r²SCAN gives Cd$_{5}$Te$_{4}$Se (P3m1) a net magnetization of 0.00 Bohr magnetons per atom.
r2SCAN+rVV10 gives a Sc$_{4}$Te$_{4}$Se(101) slab (C2/m) a specific surface energy of 0.54 J m⁻².
HSE06 predicts that La$_{7}$Cu$_{16}$InO$_{32}$ (C2) has a net magnetization of 0.00 Bohr magnetons per atom.
r²SCAN gives CaNbPd$_{6}$ (P4/mmm) a calculated density of 9.94 g/cm^3, an energy relative to the most stable decomposition products of -18 meV per atom, a crystal binding energy relative to isolated atoms of 4.67 eV atom⁻¹ and a D(E$_{F}$) of 0.21 per eV per atom.
r²SCAN predicts that BaSrBiInO$_{6}$ (F-43m) has a net magnetization of 0.00 Bohr magnetons per atom.
an estimate of Ce³⁺'s light (PBEsol ΔSCF and a learned potential's force constants) gives Tl3GdI6 (P21/c) an estimated ΔE$_{Stokes}$(Ce³⁺) of 0.16 eV and an estimated FWHM of each of the two Ce³⁺ emission bands at 300 K of 151 meV.
r²SCAN gives SrMg$_{2}$N$_{2}$ (P-3m1) a calculated density of 3.81 g/cm^3, an energy relative to the most stable decomposition products of -30 meV per atom and a crystal binding energy relative to isolated atoms of 3.83 eV atom⁻¹.
optB86b-vdW gives alpha-PtO$_{2}$ (P-3m1) an atomic volume of 11.7 Å^3/atom.
r²SCAN predicts that Ti$_{5}$SiSb$_{2}$ (I4/mcm) has an E$_{f}$ of -0.70 eV atom⁻¹.
r²SCAN gives GaAl$_{2}$P$_{3}$ (Cc) a r2SCAN high-frequency relative permittivity of 8.05.
r²SCAN predicts that Ti$_{6}$O$_{7}$ (P-1) has an E$_{f}$ of -2.84 eV atom⁻¹.
the study of adsorption in HSE06+D4 (starting from r2SCAN+rVV10's structures) gives a CsNdTe$_{2}$(10-14) slab (R-3m) a HSE06-D4 adsorption energy of CO of -0.54 eV.